First-principles data

Calculations on a neutral barium monovacancy (V_Ba) (12-fold site) in tetragonal Ba3Rh2O7 (I4/mmm) (vs. pure elements, 24 atoms/cell) with rMS-RPBEl (remark: doubtful: it includes the strain energy of another functional's geometry) yield an energy of formation of 6.67 eV.
Calculations on neutral germanium on the silicon site (Ge_Si) (site 2 of 4) in monoclinic ordered Sn0.25Si0.25Ge0.5 (Cm) (supercell of 32 atoms) with r2SCAN0 yield a calculated max. energy gap near E_F of 1.313 eV and a calculated HOMO-LUMO gap of 1.313 eV.
With SevenNet-0 (machine-learned potential), we obtain for a neutral magnesium monovacancy (V_Mg) in tetragonal MgScNO (P4/mmm) (vs. pure elements, 32 atoms/cell) an energy of formation of 2.45 eV.
Calculations on tetragonal ordered AlP0.8Sb0.2(100) (I-4) (17.7 Å thick) with HISS+SOC yield an ionization potential (IP) of 5.62 eV.
With LDA, we obtain for arsenic substituting for sulfur (As_S) in a sheet of TiSSe (on 1 of 12 sublattice sites) a workfunction of 5.75 eV.
With r²SCAN, we obtain for tetragonal ordered Ta0.875Nb0.125(100) (I4/mmm) (9.3 Å thick) a ⟨d_NN⟩ of 2.767 Å, a z_max − z_min of the slab's atomic positions of 6.860 Å and a minimum interatomic distance of 2.752 Å.
Calculations on orthorhombic Ni2GaGe2(100) (Pmmn) (8.0 Å thick) with HSE06 yield a calculated E_gap of 0.00 eV.
Calculations on cubic Co8N (Fm-3m) with HSE06 (remark: doubtful: the cells may be in different spin or electronic states, so their differences needn't come from the stated change) yield a magnetic moment of 1.55 μ_B/atom.
Calculations on the (010) surface of Y2RhSn (P21/m) (3.9 Å film) with GGA-PBEsol yield a density of states N(E) averaged over approximately E_F ± 0.2 eV of 0.789 states/eV per atom.
Calculations on monoclinic Y2Pd2Cu3(100) (C2/m) (4.4 Å thick) with GGA-PBEsol yield a workfunction of 3.28 eV.
Calculations on O substituting for F (site 3 of 3) in Mg2AgF5 (Cmcm) (1 in 30) with LC-ωPBE yield a calculated HOMO-LUMO gap of 7.152 eV, a total spin magnetic moment of the cell of 1 μ_B and a largest atomic spin magnetic moment of 0.450 μ_B.
Calculations on orthorhombic V3RhPt4 (Amm2) with GGA-PBEsol yield a calculated E_gap of 0.00 eV.
With HISS, we obtain for a neutral Pb vacancy in Pb2FeTaO6 (Amm2) (30-atom cell) (remark: not the ground state) a calculated max. energy gap near E_F of 1.063 eV, a calculated HOMO-LUMO gap of 1.063 eV, a total spin magnetic moment of the cell of 13 μ_B and a largest atomic spin magnetic moment of 4.189 μ_B.
With GGA-PBEsol, we obtain for rhombohedral Ti3Ru4Zn(11-20) (R-3m) (6.4 Å thick) a density of states N(E) averaged over approximately E_F ± 0.2 eV of 0.787 states/eV per atom.
Calculations on trigonal RbMnVCl6(11-20) (P312) (9.5 Å thick) with r²SCAN (remark: doubtful: the cells may differ in a second way, such as a distortion that only some of them made, so their differences needn't come from the stated change) yield a specific surface energy of 0.16 J/m2.
With mBEEF, we obtain for Re substituting for Al in RuAl2 (I4/mmm) (1 in 18) a ΔE_sub of 2.35 eV.
Calculations on triclinic BeCd4SeS4 (P1) with r²SCAN yield a K_0 of 65 GPa.
Calculations on trigonal MgLaPd2Ge2(10-10) (P-3m1) (7.5 Å thick) with SevenNet-l3i5 (machine-learned potential) yield a specific surface energy of 1.07 J/m2.
Calculations on zirconium substituting for palladium (Zr_Pd) in cubic PdAl (P213) (on 1 of 16 sublattice sites) with GGA-PBEsol (remark: doubtful) yield a ΔE_sub of 2.40 eV.
Calculations on trigonal TiMn2O6(10-10) (P-31m) (4.1 Å thick) with r2SCAN+rVV10 (remark: not the ground state; doubtful: it includes the strain energy of another functional's geometry) yield a specific surface energy of 2.62 J/m2.
With r2SCAN+D3(BJ), we obtain for a free-standing 2D crystal of 2H-SnS2 (P-3m1) (3 layers thick) a m_h* (harmonic average over directions) of 0.688 m₀.
Calculations on monoclinic Pt3Cu4(100) (C2/m) (5.2 Å thick) with HSE06 yield a workfunction of 4.70 eV.
Calculations on the (11-20) surface of Al2BPAs2 (P3m1) (7.5 Å film) with HSE06 (remark: doubtful: it includes the strain energy of another functional's geometry) yield a specific surface energy of 0.48 J/m2.
Calculations on a neutral tellurium monovacancy (V_Te) (site 2 of 7) in rhombohedral Cd2Zn5Te7 (R3m) (vs. pure elements, 42 atoms/cell) with HSE06 (remark: doubtful: it includes the strain energy of another functional's geometry) yield an energy of formation of 3.28 eV.
Calculations on a neutral aluminum monovacancy (V_Al) (site 2 of 3) in monoclinic ordered Ga0.25Al0.75N (Cc) (supercell of 32 atoms) with HSE06 (remark: doubtful: the moment doesn't fit the electron count, so bands are partly filled on this k-mesh) yield a calculated max. energy gap near E_F of 1.624 eV, a calculated HOMO-LUMO gap of 0.000 eV, a total spin magnetic moment of the cell of 1.5 μ_B and a largest atomic spin magnetic moment of 0.610 μ_B. In the lab, Ga0.25Al0.75N (alloy, wurtzite, P63mc) shows a band gap of 5.25 eV (film, 300 K, deep-UV photoluminescence).
With BEEF-vdW, we obtain for hexagonal ScZrSnC(11-20) (P-6m2) (8.3 Å thick) a workfunction of 3.62 eV.
With r²SCAN, we obtain for a neutral Mo vacancy (next to 4 Mo and 4 V) in V2Mo3 (R-3m) (35-atom cell) a density of states N(E) averaged over approximately E_F ± 0.4 eV of 0.738 states/eV per atom.
With GGA-PBEsol, we obtain for tetragonal Hf2Zr2TiN5 (I4mm) a K_0 of 275 GPa.
With GGA-PBEsol, we obtain for Ta substituting for Cr (site 1 of 2) in SrCr4Se8 (R-3m) (1 in 8) a cell parameter a of 7.094 Å, a unit-cell edge length c of 22.08 Å, a doped-site bond distance d_avg, averaged over the 6 nearest neighbours of 2.557 Å and a lattice volume change on a per-atom basis of 1.857 %.
With HISS+SOC, we obtain for a thin (100)-oriented layer of TlHBr2 (approximately 7 Å thick, indexed in the unit cell of the ordered structure) an E_vac − E_CBM of 3.23 eV.
With PBEsol+D3(BJ), we obtain for tetragonal RbCaF3(101) (P4/mbm) (14.5 Å thick) an E_vac − E_CBM of 1.92 eV.
With WC, we obtain for gallium substituting for tin (Ga_Sn) in tetragonal ordered Sn0.1Si0.9 (I-4) (on 1 of 4 sublattice sites) a calculated max. energy gap near E_F of 0.468 eV and a calculated HOMO-LUMO gap of 0.000 eV.